Calculated properties

Task: estimate the EAM (force field) result for Al2NiCu (space group Fm-3m, #225).
Answer: lowest optical phonon at the zone centre (negative if imaginary) 152.3 cm⁻¹

Q: What does MACE-MPA-0 (machine-learned potential) give for Ir2CoNi5Si8 (space group Pm, #6)?
A: The lowest optical phonon at the zone centre (negative if imaginary) is 77.31 cm⁻¹.

Task: estimate the LDA result for ordered Sn0.5Ge0.5S1.5Se0.5 (space group P1, #1) (-1.5% biaxial strain in the (001) plane) (remark: doubtful).
Answer: hole mass (harmonic mean over directions) 0.423 m_e

Q: What does r2SCAN+D3(BJ) give for paraguanajuatite (bismuth triselenide)?
A: The theoretical band gap is 0.40 eV.
In experiments on Bi2Se3 (R-3m), the band gap is 0.3 eV (quintuple-layer structure, ARPES).

Q: What does PET-OMat-S (machine-learned potential) give for W5HfSi9 (space group Fmm2, #42)?
A: The shear modulus (Hill average) is 117.1 GPa and the Young's modulus (Hill average) is 294.2 GPa.

Task: estimate the PBEsol result for LuBiAl2O6 (space group Fm-3m, #225).
Answer: density 8.757 g/cm³, mean distance to the nearest neighbour 2.003 Å, lattice constant a 7.399 Å and mean distance from the Bi site to its 12 nearest neighbours 2.616 Å

Task: estimate the PBEsol result for a sheet of TaTeSe (+1.6% uniaxial strain in its plane, at right angles to a shortest lattice vector).
Answer: density of states within about 0.2 eV of the Fermi level 0.878 states/eV per atom, energy relative to the unstrained cell 2.045 meV/atom and uniaxial stress, positive in tension 1.393 N/m

Task: estimate the PBEsol result for Pt3Fe (space group Cmmm, #65) (+3% biaxial strain in the (001) plane).
Answer: lattice constant a 5.595 Å, lattice constant b 7.937 Å, lattice constant c 2.686 Å, density 17.85 g/cm³, mean distance to the nearest neighbour 2.686 Å and shortest distance from Fe to its first shell of neighbours 2.686 Å
As measured, unstrained Pt3Fe (isoferroplatinum, Pm-3m) has a density of 18.42 g/cm³ (calculated from X-ray cell).

Q: What does HSE06@PBE give for K3As5O9 (space group P31m)?
A: The theoretical smallest direct gap is 4.146 eV.

Task: estimate the PBE result for ordered In0.2Ga0.6Al0.2N (space group Cm, #8) (remark: doubtful).
Answer: hole mass (harmonic mean over directions) 0.381 m_e

Task: estimate the rev-vdW-DF2 result for potassium hexachlorotungstate(IV) (K2WCl6) (space group Fm-3m, #225) (+1% biaxial strain in the (001) plane, other dimensions held).
Answer: density of states within about 0.2 eV of the Fermi level 1.150 states/eV per atom

Q: What does PBEsol give for 3C-SiC (space group F-43m) (+2% biaxial strain in the (001) plane) (remark: without LO-TO splitting)?
A: The highest zone-center phonon is 768 cm⁻¹.
In experiments on unstrained SiC (3C (zinc blende), F-43m), the highest zone-centre phonon is 797.5 cm⁻¹ (292 K, FTIR reflectance).

Task: estimate the rVV10 result for WSeTe (space group Cm).
Answer: volume 24.0 Å³ per atom

Q: What does PBE give for BaO2 (space group I4/mmm) (on the lattice of SrO2)?
A: The bulk modulus is 138 GPa.
In the lab, unstrained BaO2 (I4/mmm) shows a bulk modulus of 105 GPa.

Task: estimate the r2SCAN+D3(BJ) result for ordered Hf0.5Zr0.5SnS4 (space group Pm, #6) (-2% biaxial strain in the (001) plane).
Answer: electron effective mass 0.69 electron masses

Task: estimate the SCAN result for CdSe (space group Fm-3m) (+3.6% uniaxial strain along [111]).
Answer: volume 23.3 Å³ per atom
In the lab, unstrained CdSe (P63mc) shows a volume of 28.05 Å³/atom (diffraction).